Formula & Symmetry & Case & measured & Method & Remark & Ionization potential (IP) [eV] \\
\hline
(11-20) InGaN2 surface & P3m1, #156 & 8.4 Å slab & - & RPBE & - & 5.07 \\
SnPtSe4 & C2/m, #12 & freestanding sheet, 2-layer & - & optB88-vdW & - & 5.72 \\
(100) Pb6S5Se surface & C2/m, #12 & 12.8 Å slab & - & DFT (PBE) & - & 4.54 \\
(110) zinc blende cadmium sulfide surface & - & 8.2 Å slab & CdS (phase not stated): ionisation energy = 6.7 eV (single crystal, (110) face, 1x1 surface) & r2SCAN meta-GGA & - & 6.26 \\
(110) β-magnesium pyrophosphate surface & - & 15.0 Å slab & - & DFT (PBEsol) & - & 7.36 \\
SnGeS2Se2 & Pm, #6 & freestanding sheet, 2-layer & - & PBE+D3(BJ) & doubtful & 5.63 \\
CdGeCl6 & - & freestanding sheet & - & HSEsol & - & 8.70 \\
TiSn2S6 & - & freestanding sheet & - & HSE06 hybrid DFT & - & 6.94 \\
HfTiO4 (hafnium titanate) & C2/m, #12 & (100) surface, 5.0 Å slab & - & DFT (PBEsol) & - & 5.99 \\
(100) Sr4As2O surface & I4/mmm, #139 & 9.7 Å slab & - & DFT (PBE) & - & 2.62 \\
(010) In3Al2As4Sb surface & Cm, #8 & 8.5 Å slab & - & DFT (PBE) & - & 5.04 \\
scotlandite (lead sulfite) & - & (010) surface, 5.3 Å slab & - & RPBE & - & 5.91 \\
(100) BiCuSeO surface & P4/nmm, #129 & 9.7 Å slab & - & HSE06 hybrid DFT & - & 4.72 \\
3R-MoS2 & R3m & sheet, 2 layers & MoS2 (2H monolayer, P63/mmc): ionisation energy = 6.02 eV (monolayer, UPS) & DFT-LDA & doubtful & 5.54 \\
(010) Ge2N2O surface & Cmc21, #36 & 8.7 Å slab & - & DFT (PBEsol) & - & 6.62 \\
(0001) beta-germanium nitride surface & P63/m, #176 & 7.8 Å slab & - & r2SCAN meta-GGA & - & 6.19 \\
Bi2SSeTe & R3m, #160 & freestanding sheet, 2-layer & - & PBE+D3(BJ) & doubtful & 5.79 \\
(110) Pb2Sn4Se3Te3 surface & P2/m, #10 & 7.6 Å slab & - & DFT (PBEsol) & - & 4.86 \\
(11-20) InGaAl2P4 surface & R3m, #160 & 7.9 Å slab & - & r2SCAN meta-GGA & - & 5.81 \\
MoW2S3Te3 & - & sheet & - & r2SCAN meta-GGA & doubtful & 5.92 \\
W2Mo2S5Se3 & Cm, #8 & freestanding sheet, 1-layer slab & - & DFT (PBE) & doubtful & 5.39 \\
BiSbI5Br & - & freestanding sheet & - & DFT-LDA & doubtful & 6.32 \\
corundum-type In2O3 & R-3c & (0001) surface, 9.7 Å film & In2O3 (Ia-3): ionisation energy = 8.15 eV & r2SCAN meta-GGA & - & 6.80 \\
(11-20) CdHgSSe surface & R3m, #160 & 4.2 Å slab & - & r2SCAN meta-GGA & - & 5.86 \\